DFT results

monoclinic ZrPt$_4$S$_5$Se$_5$ (space group Cm), two-dimensional (2D) nanosheet, 2-layer stack; rVV10 (remark: doubtful); IP 5.53 eV
tetragonal CdS (space group P4$_2$/mnm), (100) surface plane, d$_{slab}$ = 10.6 Å; HSE06; IP 6.54 eV; vs experiment: CdS (P63mc): ionisation energy = 7.26 eV (photoemission)